Relaxed structures from a DFT study of interstitial Mn in GaN (P63mc)

They can include metastable forms and reference structures, such as a clean host or a free molecule. Learned potentials proposed many of the starting structures, and made any amorphous part.

A periodic cell (Ga36MnN36, charge +2, net moment 5 μB), relaxed in DD-RSH-CAM with forces of up to 0.12 eV/Å left:
73
Lattice="9.5516 0 0 4.7758 8.2719 0 0 0 10.3689" pbc="T T T"
Ga 3.196 1.843 0.005
Ga 6.367 1.843 0.005
Ga 4.782 4.589 0.004
Ga 7.958 4.592 0.003
Ga 11.158 4.592 0.001
Ga 9.558 7.363 0.001
Mn 4.777 8.27 1.073
N 9.554 1.841 1.947
N 7.959 4.592 1.949
N 11.148 4.592 1.949
N 6.373 7.349 1.947
N 12.735 7.349 1.947
N 9.554 7.353 1.949
N 3.204 1.847 1.957
N 6.35 1.847 1.957
N 4.778 4.57 1.956
Ga 4.778 0.919 2.602
Ga 3.187 3.673 2.602
Ga 6.369 3.674 2.603
Ga 9.554 3.692 2.596
Ga 7.976 6.424 2.597
Ga 11.132 6.424 2.597
Ga 1.7 0.979 2.707
Ga 7.854 0.98 2.708
Ga 4.779 6.307 2.707
N 4.783 0.929 4.548
N 3.198 3.675 4.548
N 6.369 3.675 4.549
N 9.559 3.674 4.539
N 7.962 6.439 4.539
N 11.156 6.439 4.539
N 1.607 0.926 4.602
N 7.958 0.926 4.603
N 4.783 6.426 4.603
Ga 3.209 1.851 5.219
Ga 6.355 1.851 5.22
Ga 9.558 1.853 5.207
Ga 4.782 4.574 5.22
Ga 7.96 4.594 5.162
Ga 11.157 4.593 5.162
Ga 6.385 7.348 5.207
Ga 12.732 7.348 5.208
Ga 9.558 7.363 5.162
N 7.951 4.587 7.108
N 11.155 4.587 7.107
N 9.553 7.362 7.107
N 3.19 1.838 7.162
N 6.365 1.838 7.163
N 9.553 1.842 7.162
N 4.778 4.587 7.163
N 6.375 7.346 7.162
N 12.731 7.346 7.163
Ga 9.554 3.708 7.708
Ga 7.991 6.415 7.709
Ga 11.117 6.415 7.708
Ga 1.6 0.921 7.755
Ga 4.778 0.914 7.782
Ga 7.956 0.921 7.756
Ga 3.183 3.676 7.782
Ga 6.373 3.676 7.782
Ga 4.779 6.425 7.756
N 1.58 0.91 9.748
N 4.783 0.917 9.739
N 7.986 0.909 9.749
N 3.187 3.68 9.739
N 6.379 3.68 9.739
N 9.558 3.771 9.667
N 8.046 6.388 9.668
N 11.071 6.389 9.668
N 4.782 6.457 9.749
Ga 9.558 2.015 10.194
Ga 6.525 7.266 10.195
Ga 12.589 7.266 10.193

A periodic cell (Ga36MnN36, charge +1, net moment 4 μB), relaxed in DD-RSH-CAM with forces of up to 0.26 eV/Å left:
73
Lattice="9.5516 0 0 4.7758 8.2719 0 0 0 10.3689" pbc="T T T"
Ga 9.514 1.844 0.003
Ga 7.963 4.537 -0.001
Ga 4.781 4.583 0.033
Ga 11.137 4.573 0.001
Ga 12.74 7.339 0.033
Ga 3.153 1.978 0.08
Ga 9.678 7.226 0.08
Ga 6.195 7.254 0.298
N 6.339 1.804 1.946
N 3.153 1.825 1.995
N 9.53 1.803 1.961
N 4.756 4.574 1.984
N 7.933 4.57 1.958
N 11.13 4.569 1.955
N 9.54 7.306 1.993
N 12.72 7.321 1.985
N 6.306 7.305 2.164
Ga 1.561 0.917 2.65
Ga 4.757 0.891 2.59
Ga 7.932 0.889 2.594
Ga 6.343 3.643 2.592
Ga 3.165 3.67 2.627
Ga 9.539 3.654 2.574
Ga 7.954 6.385 2.644
Ga 11.143 6.394 2.627
Ga 4.708 6.378 2.706
N 4.769 0.899 4.538
N 7.94 0.89 4.542
N 6.346 3.649 4.54
N 9.557 3.663 4.518
N 1.582 0.916 4.594
N 3.183 3.676 4.568
N 4.769 6.414 4.632
N 7.965 6.403 4.59
N 11.158 6.407 4.566
Ga 9.51 1.837 5.141
Ga 7.952 4.535 5.137
Ga 3.193 1.837 5.166
Ga 6.359 1.817 5.167
Ga 4.775 4.574 5.225
Ga 11.135 4.574 5.199
Ga 6.375 7.34 5.206
Ga 9.571 7.337 5.162
Ga 12.73 7.338 5.226
N 3.198 1.848 7.116
N 6.362 1.817 7.13
N 9.459 1.856 7.079
N 7.947 4.474 7.074
N 9.587 7.333 7.109
N 4.786 4.597 7.175
N 11.134 4.57 7.156
N 12.759 7.333 7.176
N 6.428 7.367 7.194
Ga 1.501 1.055 7.618
Ga 8.056 6.255 7.609
Ga 4.804 0.916 7.708
Ga 7.936 0.894 7.788
Ga 6.351 3.642 7.787
Ga 3.19 3.678 7.789
Ga 9.546 3.654 7.796
Ga 4.818 6.439 7.814
Ga 11.165 6.41 7.788
Mn 7.676 8.077 9.199
N 1.562 1.194 9.597
N 8.223 6.234 9.579
N 4.714 0.864 9.736
N 7.936 0.897 9.742
N 6.353 3.643 9.741
N 3.207 3.727 9.739
N 9.546 3.652 9.741
N 11.219 6.399 9.739
N 4.762 6.411 9.78
Ga 6.337 1.805 10.368

A periodic cell (Ga36MnN36, net moment 3 μB), relaxed in DD-RSH-CAM with forces of up to 0.13 eV/Å left:
73
Lattice="9.5516 0 0 4.7758 8.2719 0 0 0 10.3689" pbc="T T T"
Ga 3.181 1.827 0
Ga 6.375 1.822 0.003
Ga 4.776 4.592 0.003
Mn 9.277 0.168 1.615
N 9.86 1.991 1.787
N 12.732 7.034 1.81
N 7.961 4.572 1.945
N 11.144 4.589 1.945
N 6.383 7.337 1.921
N 9.549 7.34 1.945
N 3.24 1.838 1.951
N 6.281 1.864 1.966
N 4.797 4.545 1.955
Ga 4.755 0.9 2.6
Ga 3.184 3.67 2.572
Ga 6.362 3.675 2.599
Ga 9.575 3.678 2.564
Ga 7.963 6.412 2.567
Ga 11.132 6.396 2.569
Ga 1.72 0.969 2.676
Ga 4.781 6.301 2.682
Ga 7.712 1.017 2.847
N 3.184 3.668 4.533
N 9.543 3.662 4.528
N 7.956 6.423 4.523
N 11.139 6.43 4.532
N 1.609 0.923 4.594
N 4.762 0.914 4.553
N 6.354 3.671 4.554
N 4.77 6.403 4.6
N 7.875 0.947 4.733
Ga 3.191 1.846 5.211
Ga 9.546 1.835 5.19
Ga 4.764 4.569 5.213
Ga 7.951 4.586 5.165
Ga 11.142 4.583 5.155
Ga 6.372 7.34 5.174
Ga 9.543 7.347 5.167
Ga 12.721 7.334 5.203
Ga 6.29 1.869 5.277
N 3.188 1.838 7.147
N 9.548 1.831 7.138
N 4.764 4.567 7.149
N 7.939 4.582 7.114
N 11.142 4.579 7.101
N 6.369 7.333 7.115
N 9.536 7.348 7.115
N 12.722 7.33 7.149
N 6.324 1.845 7.193
Ga 1.599 0.9 7.733
Ga 7.938 0.916 7.745
Ga 9.543 3.686 7.726
Ga 4.78 6.412 7.74
Ga 11.114 6.41 7.733
Ga 4.755 0.902 7.802
Ga 3.17 3.668 7.788
Ga 6.357 3.676 7.804
Ga 7.958 6.416 7.751
N 1.625 0.898 9.668
N 4.776 0.906 9.746
N 7.951 0.92 9.692
N 3.18 3.671 9.74
N 6.369 3.668 9.749
N 9.55 3.725 9.661
N 4.8 6.407 9.678
N 7.974 6.413 9.7
N 11.096 6.403 9.668
Ga 9.602 1.907 10.215
Ga 12.691 7.274 10.224
Ga 6.4 7.328 10.302
Ga 7.959 4.587 10.356
Ga 11.14 4.59 10.366
Ga 9.545 7.342 10.357

A periodic cell (Ga36MnN36, charge -1), relaxed in DD-RSH-CAM with forces of up to 0.21 eV/Å left:
73
Lattice="9.5516 0 0 4.7758 8.2719 0 0 0 10.3689" pbc="T T T"
Ga 3.168 1.812 0.04
Ga 6.415 1.809 0.041
Ga 4.788 4.568 0.023
Ga 7.965 4.612 0.021
Ga 11.152 4.602 0.001
Ga 9.553 7.346 0.015
Mn 9.574 0.379 1.607
N 9.166 2.151 1.616
N 6.372 7.203 1.901
N 12.736 7.246 1.914
N 3.21 1.81 2.006
N 6.322 1.825 1.999
N 4.764 4.546 1.974
N 7.935 4.646 1.973
N 11.14 4.576 1.959
N 9.561 7.34 1.971
Ga 4.78 0.9 2.622
Ga 3.178 3.648 2.598
Ga 6.373 3.673 2.588
Ga 9.518 3.706 2.567
Ga 4.789 6.369 2.644
Ga 7.955 6.441 2.593
Ga 11.156 6.413 2.581
Ga 1.707 0.91 2.841
Ga 7.864 0.981 2.768
N 9.565 3.659 4.545
N 11.155 6.422 4.545
N 4.798 0.907 4.58
N 3.203 3.663 4.558
N 6.377 3.668 4.553
N 4.793 6.412 4.588
N 7.98 6.426 4.56
N 7.925 0.928 4.688
N 1.691 0.907 4.763
Ga 9.579 1.819 5.192
Ga 6.346 1.853 5.248
Ga 4.788 4.576 5.2
Ga 7.967 4.584 5.172
Ga 11.162 4.582 5.169
Ga 6.392 7.314 5.231
Ga 9.567 7.344 5.199
Ga 12.742 7.329 5.193
Ga 3.259 1.854 5.27
N 9.556 1.838 7.149
N 4.785 4.556 7.145
N 7.947 4.594 7.12
N 11.172 4.589 7.118
N 12.74 7.316 7.132
N 3.228 1.844 7.197
N 6.352 1.839 7.181
N 6.372 7.32 7.164
N 9.559 7.347 7.155
Ga 1.617 0.907 7.742
Ga 7.952 0.89 7.734
Ga 9.558 3.706 7.712
Ga 4.79 0.908 7.841
Ga 3.195 3.67 7.816
Ga 6.378 3.667 7.813
Ga 4.779 6.393 7.761
Ga 7.969 6.42 7.794
Ga 11.147 6.418 7.78
N 9.56 3.789 9.625
N 1.615 0.936 9.672
N 7.943 0.88 9.659
N 4.778 6.359 9.68
N 7.958 6.448 9.731
N 11.145 6.433 9.725
N 4.79 0.917 9.785
N 3.187 3.659 9.768
N 6.391 3.655 9.764
Ga 9.526 1.947 10.14
Ga 6.326 7.349 10.341
Ga 12.764 7.308 10.331

A periodic cell (Ga36MnN36, charge -1, net moment 4 μB), relaxed in DD-RSH-CAM with forces of up to 0.19 eV/Å left:
73
Lattice="9.5516 0 0 4.7758 8.2719 0 0 0 10.3689" pbc="T T T"
Ga 3.183 1.83 0.024
Ga 6.382 1.826 0.03
Ga 4.78 4.591 0.023
Ga 7.965 4.597 0.025
Ga 11.15 4.59 0.002
Ga 9.56 7.347 0.009
Mn 0.173 0.26 1.602
N 9.077 2.074 1.7
N 6.382 7.2 1.913
N 12.721 7.332 1.931
N 6.279 1.847 1.978
N 3.271 1.853 1.979
N 4.76 4.568 1.973
N 7.94 4.633 1.969
N 11.141 4.569 1.956
N 9.558 7.339 1.962
Ga 4.787 0.893 2.627
Ga 3.187 3.667 2.612
Ga 6.367 3.68 2.591
Ga 9.521 3.671 2.565
Ga 7.976 6.42 2.61
Ga 11.142 6.41 2.583
Ga 7.804 0.992 2.714
Ga 4.77 6.336 2.685
Ga 1.841 0.956 2.836
N 9.566 3.651 4.532
N 11.155 6.42 4.538
N 4.793 0.907 4.579
N 7.939 0.926 4.629
N 3.204 3.665 4.565
N 6.373 3.669 4.55
N 4.789 6.408 4.608
N 7.977 6.423 4.564
N 1.685 0.911 4.734
Ga 9.577 1.821 5.19
Ga 6.354 1.852 5.235
Ga 4.791 4.572 5.224
Ga 7.97 4.576 5.171
Ga 11.157 4.579 5.17
Ga 6.392 7.32 5.234
Ga 9.568 7.343 5.196
Ga 12.739 7.336 5.191
Ga 3.257 1.857 5.284
N 9.554 1.834 7.149
N 7.954 4.587 7.12
N 11.162 4.586 7.119
N 9.561 7.348 7.143
N 12.735 7.329 7.132
N 3.217 1.845 7.206
N 6.353 1.843 7.167
N 4.786 4.574 7.166
N 6.375 7.334 7.176
Ga 7.945 0.899 7.733
Ga 9.557 3.694 7.727
Ga 1.608 0.917 7.767
Ga 4.79 0.904 7.824
Ga 3.191 3.678 7.813
Ga 6.379 3.671 7.81
Ga 4.774 6.414 7.773
Ga 7.979 6.414 7.768
Ga 11.142 6.415 7.766
N 1.597 0.941 9.718
N 7.917 0.889 9.661
N 9.555 3.754 9.657
N 4.771 6.413 9.716
N 7.99 6.421 9.71
N 11.131 6.415 9.713
N 4.779 0.911 9.764
N 3.19 3.673 9.76
N 6.377 3.671 9.761
Ga 9.479 1.933 10.183
Ga 6.407 7.312 10.285
Ga 12.706 7.325 10.313

A periodic cell (Ga36MnN36, charge +5), relaxed in DD-RSH-CAM with forces of up to 0.11 eV/Å left:
73
Lattice="9.5516 0 0 4.7758 8.2719 0 0 0 10.3689" pbc="T T T"
Ga 3.178 1.825 0.04
Ga 6.382 1.826 0.041
Ga 4.78 4.527 0.002
Mn 9.555 0.499 1.044
N 9.556 1.76 1.919
N 7.943 4.622 1.938
N 11.161 4.616 1.937
N 9.552 7.391 1.939
N 6.184 7.51 1.854
N 12.918 7.505 1.853
N 3.201 1.868 1.98
N 6.352 1.87 1.98
N 4.777 4.604 1.952
Ga 4.777 0.951 2.624
Ga 3.206 3.699 2.621
Ga 6.349 3.701 2.622
Ga 8.003 6.443 2.58
Ga 11.095 6.438 2.584
Ga 9.549 3.897 2.66
Ga 4.778 6.377 2.657
Ga 1.864 0.868 2.8
Ga 7.686 0.866 2.802
N 7.947 6.474 4.497
N 11.163 6.472 4.498
N 1.593 0.931 4.65
N 4.78 0.94 4.562
N 3.194 3.68 4.551
N 6.365 3.68 4.552
N 9.554 3.697 4.555
N 4.78 6.427 4.57
N 7.964 0.931 4.651
Ga 3.225 1.877 5.24
Ga 6.332 1.878 5.242
Ga 9.554 1.881 5.211
Ga 4.779 4.581 5.21
Ga 7.919 4.628 5.156
Ga 11.19 4.626 5.157
Ga 6.36 7.322 5.213
Ga 12.75 7.321 5.213
Ga 9.555 7.38 5.177
N 7.914 4.624 7.085
N 11.185 4.621 7.085
N 9.552 7.357 7.121
N 3.187 1.828 7.187
N 6.362 1.83 7.19
N 4.774 4.555 7.151
N 6.359 7.319 7.161
N 12.746 7.319 7.161
N 9.55 1.868 7.291
Ga 9.549 3.871 7.633
Ga 1.644 0.858 7.659
Ga 7.907 0.858 7.657
Ga 7.981 6.431 7.742
Ga 11.123 6.43 7.741
Ga 4.776 0.905 7.809
Ga 3.182 3.673 7.792
Ga 6.367 3.674 7.794
Ga 4.777 6.372 7.758
Ga 9.554 2.011 9.451
N 9.554 3.827 9.614
N 3.166 3.636 9.746
N 6.396 3.637 9.748
N 4.784 6.367 9.718
N 8.008 6.41 9.702
N 11.109 6.411 9.701
N 4.781 0.921 9.761
N 1.454 0.869 9.929
N 8.108 0.866 9.932
Ga 6.425 7.201 10.236
Ga 12.691 7.199 10.234
Ga 7.954 4.586 10.348
Ga 11.157 4.585 10.344
Ga 9.557 7.363 10.352

A periodic cell (Ga36MnN36, charge +5, net moment 2 μB), relaxed in DD-RSH-CAM with forces of up to 0.20 eV/Å left:
73
Lattice="9.5516 0 0 4.7758 8.2719 0 0 0 10.3689" pbc="T T T"
Ga 6.372 1.84 0.048
Ga 4.779 4.547 0.006
Ga 3.183 1.839 0.05
Mn 9.545 0.318 0.923
N 7.95 4.622 1.944
N 11.151 4.621 1.944
N 9.55 7.383 1.94
N 6.272 7.459 1.889
N 12.848 7.469 1.878
N 3.193 1.861 1.987
N 6.352 1.865 1.985
N 4.772 4.603 1.951
N 9.555 1.811 2.258
Ga 4.774 0.944 2.607
Ga 3.192 3.695 2.6
Ga 6.354 3.699 2.597
Ga 9.549 3.755 2.598
Ga 4.78 6.375 2.648
Ga 11.114 6.449 2.572
Ga 7.968 6.456 2.562
Ga 1.735 0.965 2.778
Ga 7.808 0.968 2.778
N 3.198 3.683 4.544
N 6.36 3.682 4.542
N 7.949 6.469 4.497
N 11.163 6.47 4.502
N 4.783 0.943 4.553
N 9.554 3.695 4.561
N 4.782 6.438 4.566
N 1.608 0.937 4.678
N 7.958 0.937 4.676
Ga 7.945 4.636 5.148
Ga 11.185 4.636 5.149
Ga 3.236 1.876 5.238
Ga 6.342 1.875 5.243
Ga 9.562 1.882 5.226
Ga 4.788 4.604 5.217
Ga 6.377 7.335 5.209
Ga 12.748 7.336 5.21
Ga 9.564 7.382 5.168
N 7.915 4.621 7.074
N 11.184 4.62 7.077
N 9.553 7.365 7.108
N 3.196 1.839 7.182
N 6.356 1.838 7.185
N 4.775 4.575 7.153
N 6.365 7.32 7.156
N 12.74 7.319 7.158
N 9.551 1.864 7.312
Ga 9.548 3.864 7.638
Ga 1.656 0.859 7.662
Ga 7.894 0.858 7.673
Ga 7.984 6.428 7.732
Ga 11.115 6.426 7.733
Ga 4.773 0.909 7.815
Ga 3.179 3.676 7.798
Ga 6.364 3.676 7.799
Ga 4.775 6.394 7.769
Ga 9.555 2.002 9.439
N 9.551 3.813 9.616
N 3.168 3.653 9.744
N 6.387 3.654 9.744
N 4.782 6.409 9.738
N 8.034 6.388 9.679
N 11.078 6.389 9.684
N 4.778 0.921 9.76
N 1.502 0.873 9.864
N 8.051 0.87 9.856
Ga 6.484 7.187 10.233
Ga 12.632 7.185 10.227
Ga 7.96 4.576 10.365
Ga 11.146 4.575 10.364
Ga 9.555 7.363 10.363

A periodic cell (Ga36MnN36, charge -1, net moment 4 μB), relaxed in DD-RSH-CAM with forces of up to 0.23 eV/Å left:
73
Lattice="9.5516 0 0 4.7758 8.2719 0 0 0 10.3689" pbc="T T T"
Ga 3.181 1.833 0.001
Ga 6.373 1.834 0
Ga 4.777 4.598 0
Mn 0.26 0.149 1.611
N 9.252 2 1.793
N 6.359 7.012 1.801
N 6.309 1.843 1.95
N 4.753 4.537 1.95
N 7.963 4.595 1.945
N 11.139 4.589 1.94
N 9.546 7.348 1.94
N 12.719 7.34 1.917
N 3.268 1.881 1.961
Ga 4.788 0.906 2.599
Ga 3.182 3.687 2.599
Ga 6.371 3.675 2.571
Ga 9.532 3.687 2.566
Ga 7.962 6.407 2.567
Ga 11.136 6.426 2.566
Ga 7.831 0.977 2.677
Ga 4.764 6.288 2.678
Ga 1.818 1.052 2.831
N 6.372 3.676 4.531
N 9.56 3.675 4.528
N 7.966 6.439 4.529
N 11.148 6.434 4.519
N 4.789 0.924 4.553
N 7.944 0.934 4.595
N 3.198 3.681 4.552
N 4.784 6.408 4.594
N 1.669 0.96 4.721
Ga 9.557 1.849 5.191
Ga 6.36 1.855 5.211
Ga 4.79 4.575 5.21
Ga 7.963 4.595 5.157
Ga 11.152 4.597 5.164
Ga 6.382 7.347 5.192
Ga 12.735 7.349 5.169
Ga 9.56 7.355 5.166
Ga 3.259 1.877 5.271
N 6.358 1.847 7.148
N 9.549 1.843 7.139
N 4.782 4.577 7.145
N 7.954 4.589 7.104
N 11.157 4.593 7.111
N 6.373 7.343 7.14
N 12.728 7.345 7.11
N 9.559 7.36 7.113
N 3.219 1.855 7.189
Ga 1.608 0.925 7.743
Ga 7.949 0.911 7.734
Ga 9.554 3.696 7.728
Ga 4.766 6.421 7.735
Ga 7.98 6.421 7.73
Ga 11.138 6.426 7.744
Ga 4.789 0.912 7.8
Ga 3.188 3.686 7.8
Ga 6.375 3.677 7.787
N 1.609 0.928 9.689
N 4.779 0.914 9.743
N 7.93 0.906 9.668
N 3.183 3.677 9.743
N 6.374 3.678 9.738
N 9.555 3.728 9.663
N 4.751 6.411 9.67
N 8.006 6.409 9.665
N 11.129 6.423 9.692
Ga 9.511 1.909 10.219
Ga 6.409 7.281 10.224
Ga 12.704 7.332 10.294
Ga 7.966 4.597 10.368
Ga 11.144 4.598 10.353
Ga 9.556 7.348 10.353

A periodic cell (Ga36MnN36, charge +5, net moment 2 μB), relaxed in DD-RSH-CAM:
73
Lattice="9.5516 0 0 4.7758 8.2719 0 0 0 10.3689" pbc="T T T"
Ga 6.362 1.848 0.032
Ga 3.208 1.851 0.029
Ga 4.783 4.589 0.034
Mn 4.772 8.257 0.977
N 9.559 1.69 1.879
N 7.954 4.585 1.942
N 11.153 4.582 1.939
N 6.254 7.425 1.882
N 9.55 7.362 1.938
N 12.847 7.415 1.879
N 3.204 1.846 1.969
N 6.353 1.846 1.971
N 4.779 4.573 1.972
Ga 4.778 0.931 2.618
Ga 3.198 3.666 2.617
Ga 6.36 3.667 2.617
Ga 9.552 3.718 2.595
Ga 8.007 6.401 2.597
Ga 11.088 6.396 2.603
Ga 1.71 0.983 2.721
Ga 7.846 0.983 2.724
Ga 4.778 6.296 2.728
N 9.558 3.66 4.514
N 7.95 6.445 4.514
N 11.162 6.443 4.517
N 1.608 0.927 4.608
N 4.785 0.935 4.558
N 7.961 0.925 4.609
N 3.203 3.675 4.558
N 6.364 3.673 4.559
N 4.783 6.431 4.611
Ga 9.562 1.848 5.215
Ga 3.215 1.855 5.232
Ga 6.362 1.853 5.235
Ga 4.786 4.584 5.236
Ga 7.959 4.596 5.154
Ga 11.168 4.594 5.156
Ga 6.383 7.356 5.214
Ga 9.562 7.375 5.156
Ga 12.735 7.353 5.215
N 7.953 4.588 7.09
N 11.158 4.586 7.092
N 9.553 7.365 7.093
N 3.189 1.838 7.178
N 6.377 1.836 7.182
N 9.556 1.843 7.17
N 4.782 4.606 7.183
N 6.378 7.348 7.172
N 12.728 7.346 7.175
Ga 9.55 3.705 7.703
Ga 7.992 6.411 7.7
Ga 11.1 6.406 7.697
Ga 1.592 0.915 7.759
Ga 4.771 0.909 7.797
Ga 7.962 0.911 7.761
Ga 3.177 3.668 7.799
Ga 6.363 3.667 7.804
Ga 4.773 6.44 7.761
N 4.785 0.919 9.745
N 3.191 3.682 9.745
N 6.373 3.68 9.748
N 9.556 3.789 9.657
N 8.065 6.374 9.655
N 11.047 6.375 9.654
N 1.551 0.892 9.797
N 8.023 0.886 9.807
N 4.781 6.515 9.819
Ga 6.567 7.257 10.148
Ga 12.547 7.25 10.141
Ga 9.563 2.049 10.155
Ga 7.953 4.589 10.364
Ga 11.162 4.589 10.359
Ga 9.557 7.368 10.358

A periodic cell (Ga36MnN36, charge +2, net moment 5 μB), relaxed in HSE06 with forces of up to 0.12 eV/Å left:
73
Lattice="9.5516 0 0 4.7758 8.2719 0 0 0 10.3689" pbc="T T T"
Ga 6.394 1.852 0.007
Ga 9.537 1.853 0.008
Ga 4.782 4.599 0.011
Ga 7.966 4.574 0.007
Ga 11.151 4.598 0.012
Ga 12.743 7.353 0.011
Ga 3.189 1.97 0.114
Ga 6.264 7.292 0.114
Ga 9.67 7.29 0.114
N 6.365 1.834 1.946
N 9.556 1.834 1.947
N 7.961 4.598 1.946
N 3.185 1.846 2.006
N 4.772 4.597 1.954
N 11.15 4.596 1.956
N 6.362 7.347 2.006
N 9.562 7.346 2.006
N 12.738 7.345 1.954
Ga 1.582 0.924 2.613
Ga 4.788 0.923 2.613
Ga 7.96 0.91 2.574
Ga 3.186 3.698 2.624
Ga 6.363 3.678 2.573
Ga 9.559 3.678 2.574
Ga 4.758 6.421 2.624
Ga 7.962 6.419 2.612
Ga 11.166 6.42 2.624
N 7.967 0.912 4.518
N 6.367 3.684 4.518
N 9.567 3.684 4.519
N 1.594 0.925 4.564
N 4.788 0.924 4.564
N 3.192 3.686 4.566
N 4.779 6.433 4.565
N 7.968 6.43 4.563
N 11.158 6.432 4.566
Ga 6.4 1.855 5.123
Ga 9.533 1.855 5.124
Ga 7.967 4.568 5.123
Ga 3.191 1.848 5.16
Ga 4.787 4.596 5.188
Ga 11.148 4.596 5.189
Ga 6.369 7.351 5.159
Ga 9.566 7.351 5.159
Ga 12.744 7.359 5.188
N 3.185 1.824 7.147
N 6.436 1.876 7.083
N 9.482 1.879 7.083
N 7.962 4.512 7.082
N 4.781 4.592 7.144
N 11.141 4.591 7.144
N 6.382 7.358 7.146
N 9.543 7.356 7.146
N 12.737 7.355 7.143
Ga 1.457 0.997 7.609
Ga 4.911 0.994 7.609
Ga 7.962 6.276 7.608
Ga 7.96 0.908 7.777
Ga 3.185 3.685 7.778
Ga 6.361 3.679 7.777
Ga 9.562 3.68 7.779
Ga 4.77 6.428 7.777
Ga 11.154 6.427 7.778
Mn 3.189 0.001 8.906
N 1.591 0.925 9.726
N 4.788 0.923 9.727
N 7.966 0.917 9.723
N 3.191 3.704 9.728
N 6.371 3.68 9.723
N 9.562 3.681 9.724
N 4.763 6.424 9.728
N 7.967 6.428 9.727
N 11.172 6.423 9.728

A periodic cell (Ga36MnN36, atomic moments summing to 2.8 μB), relaxed in r2SCAN with forces of up to 0.42 eV/Å left:
73
Lattice="9.5516 0 0 4.7758 8.2719 0 0 0 10.3689" pbc="T T T"
Ga 3.18 1.828 0
Ga 6.376 1.823 0.006
Ga 4.776 4.593 0.002
Ga 11.138 4.59 0.003
Mn 9.273 0.168 1.637
N 9.85 1.98 1.794
N 12.737 7.041 1.814
N 3.232 1.836 1.949
N 7.964 4.571 1.945
N 11.136 4.591 1.95
N 6.397 7.327 1.918
N 9.552 7.34 1.945
N 6.278 1.869 1.965
N 4.793 4.551 1.951
Ga 4.753 0.899 2.599
Ga 3.179 3.672 2.568
Ga 6.362 3.68 2.599
Ga 9.568 3.67 2.571
Ga 7.971 6.409 2.575
Ga 11.135 6.403 2.575
Ga 1.709 0.95 2.669
Ga 4.79 6.317 2.673
Ga 7.722 1.013 2.829
N 4.759 0.912 4.549
N 3.179 3.669 4.526
N 9.541 3.663 4.53
N 7.959 6.422 4.527
N 11.138 6.431 4.533
N 1.601 0.919 4.587
N 6.356 3.675 4.55
N 4.771 6.41 4.592
N 7.876 0.949 4.718
Ga 3.187 1.847 5.202
Ga 9.544 1.837 5.189
Ga 4.762 4.572 5.203
Ga 7.952 4.587 5.173
Ga 11.14 4.585 5.157
Ga 6.374 7.339 5.175
Ga 9.544 7.347 5.174
Ga 12.721 7.337 5.197
Ga 6.287 1.871 5.269
N 3.188 1.839 7.137
N 9.547 1.829 7.134
N 4.765 4.568 7.139
N 7.941 4.583 7.121
N 11.14 4.579 7.104
N 6.37 7.334 7.113
N 9.538 7.349 7.122
N 12.724 7.331 7.139
N 6.323 1.847 7.185
Ga 1.599 0.902 7.732
Ga 7.936 0.915 7.739
Ga 9.543 3.68 7.737
Ga 4.78 6.413 7.737
Ga 11.119 6.412 7.741
Ga 4.754 0.905 7.804
Ga 3.171 3.668 7.785
Ga 6.356 3.676 7.806
Ga 7.957 6.419 7.76
N 1.633 0.898 9.66
N 4.776 0.908 9.746
N 7.937 0.925 9.678
N 3.179 3.672 9.737
N 6.368 3.667 9.749
N 9.55 3.702 9.675
N 4.802 6.397 9.667
N 7.971 6.416 9.71
N 11.115 6.411 9.68
Ga 9.594 1.872 10.23
Ga 12.719 7.293 10.237
Ga 6.384 7.335 10.311
Ga 7.961 4.584 10.361
Ga 9.552 7.343 10.361
